First-principles data

At the HSE06 level, Cs2LaNpO6 (Fm-3m) shows a computed least direct gap of 2.95 eV.

At the r²SCAN level, HfMnPd2 (I4/mmm) shows a largest atomic moment of 4.05 μB, a magnetisation of 0.00 T, a size of the spin polarisation at Fermi level of 0.0 % and a lead of parallel spins over the best other order of -42 meV per magnetic atom.

At the r²SCAN level, LiMnPd2 (Fm-3m) shows a volume of 14.1 Å³/atom.

At the GGA-PBE level, cesium iodate (R3m) shows a formation energy of -0.93 eV/atom. Experiment gives CsIO3 (phase not stated) a formation enthalpy of -525.9 kJ/mol (298 K).

At the GGA-PBE level, TaRhGe (Pnma) shows a computed band gap of 0.00 eV.

At the r²SCAN level, MnGa3O6 (C2/m) shows a largest atomic moment of 3.19 μB, a magnetisation of 0.00 T and a lead of parallel spins over the best other order of -49 meV per magnetic atom.

At the GGA-PBE level, Pb5O2F6 (Cm) shows a net magnetic moment of 0.00 μB/atom.

At the r²SCAN level, NaBaO (P4/nmm) shows a density of 3.92 g/cm³, an energy above competing phases of 77 meV/atom, a cohesive energy of 3.74 eV/atom and a states at Fermi level of 0.19 per eV per atom.

According to r²SCAN, La2IrAu3Ga4 (P-4m2) has a bulk modulus of 109 GPa.

At the r²SCAN level, TiVW2C4 (P-3m1) shows a density of 10.80 g/cm³, a cohesive energy of 7.38 eV/atom and a states at Fermi level of 0.29 per eV per atom.

At the GGA-PBE level, Ca4La3As3 (P6_3mc) shows a volume of 31.2 Å³/atom.

According to r²SCAN, YRh3In2 (P-3m1) has a net magnetic moment of 0.00 μB/atom.

At the r²SCAN+rVV10 level, rubidium metaphosphate (P2_1/c) shows a volume of 16.1 Å³/atom. When it is measured, the volume is 16.50 Å³/atom (diffraction).

At the r²SCAN level, KLaTi2S6 (C2/m) shows a net magnetic moment of 0.00 μB/atom.

At the r²SCAN level, YHfF7 (Ama2) shows a net magnetic moment of 0.00 μB/atom.

At the HSE06 level, TiCoSi (Pnma) shows a computed band gap of 0.00 eV.